Q: What does PET-OMat-S (machine-learned potential) give for ordered Sn0.625Si0.375 (P-43m, no. 215)?
A: The volume is 30 Å³/atom.

Q: What does MACE-MPA-0 (machine-learned potential) give for LaTiSr2O6 (Fm-3m, no. 225) (remark: without LO-TO splitting)?
A: The highest zone-center phonon is 717 cm-1.

Task: estimate the DFT (r2SCAN) result for Ti4AlSi3 (Pm) (-2.4% biaxial strain in the (010) plane).
Answer: computed band gap 0.0 eV

Task: estimate the PET-OMat-S (machine-learned potential) result for TaV4FeO12 (Cmmm, no. 65) (remark: not the ground state).
Answer: volume 11 Å³/atom

Q: What does PET-OMat-S (machine-learned potential) give for Ni3Co2Si10 (I4/mmm, no. 139) (-4.5% (001) biaxial strain)?
A: The volume is 13 Å³/atom.

Q: What does PET-OMAD-S (machine-learned potential) give for Zn2LiO3 (C2/c, no. 15)?
A: The volume is 9 Å³/atom.

Q: What does DFT (PBEsol) give for AlCoFe2 (P4/mmm, no. 123)?
A: The lattice constant a is 2.709 Å, the lattice constant c is 6.175 Å, the density is 7.242 g/cm³, the mean distance to the nearest neighbour is 2.436 Å, the shortest distance from Fe to its first shell of neighbours is 2.411 Å and the longest distance from Fe to its first shell of neighbours is 2.927 Å.

Task: estimate the DFT (PBEsol) result for tetragonal perovskite barium titanate.
Answer: volume 13 Å³/atom
Experimentally, it has a volume of 12.86 Å³/atom (diffraction).

Q: What does DFT (PBEsol) give for BiNaRb2F6 (P4/mmm, no. 123)?
A: The volume is 19 Å³/atom.
As measured, BiNaRb2F6 (Fm-3m) has a volume of 18.24 Å³/atom (diffraction).

Q: What does DFT (r2SCAN) give for CrRuCN (P6_3mc, no. 186)?
A: The formation energy is 0.2 eV/atom.

Q: What does DFT (PBE) give for CdZnPt2F12 (P-1) (-3% biaxial strain in the (001) plane)?
A: The longest distance from Cd to its first shell of neighbours is 2.263 Å and the strain normal to the (001) plane is 3.391 %.

Task: estimate the DFT (PBEsol) result for L11 PtCo (R-3m, no. 166) (moments aligned ferromagnetically).
Answer: lattice constant a 2.665 Å, lattice constant c 12.73 Å, density 16.16 g/cm³ and mean distance to the nearest neighbour 2.621 Å
When PtCo (P4/mmm) is measured, the density is 15.7 g/cm³ (permanent-magnet alloy, 76.7 wt% Pt).